PBE run on rock-salt LaTe (Fm-3m) finished: electronic density of states near the Fermi level (within about 0.4 eV) = 0.652 states/eV per atom
PBEsol run on GaB₂P₃ (P3m1) finished: C44 = 78.41 GPa, Voigt-Reuss-Hill Poisson ratio ν_VRH = 0.217, estimated Vickers hardness (empirical correlation) = 12.97 GPa, polycrystalline longitudinal sound velocity = 8.120 km s⁻¹, polycrystalline transverse sound velocity = 4.879 km s⁻¹, Debye temperature from elastic wave velocities = 664.5 K
PET-MAD-S 1.6 (machine-learned potential) run on Sb₂GaP₂As (I-4m2) (remark: without LO-TO splitting) finished: top zone-centre optical mode = 323 1/cm
r²SCAN run on LaAuGe (P63mc), +0.75% biaxial strain in the (0001) plane finished: unit-cell edge length a = 4.524 Å, unit cell dimension c = 8.142 Å, density = 9.401 g/cm3, average nearest-neighbor distance = 2.817 Å, shortest Au–neighbor distance in the first coordination shell = 2.628 Å, maximum distance from Au to its first-shell neighbors = 2.628 Å [expt.: unstrained LaAuGe (P63mc): a = 4.462, c = 8.161 Å (diffraction)]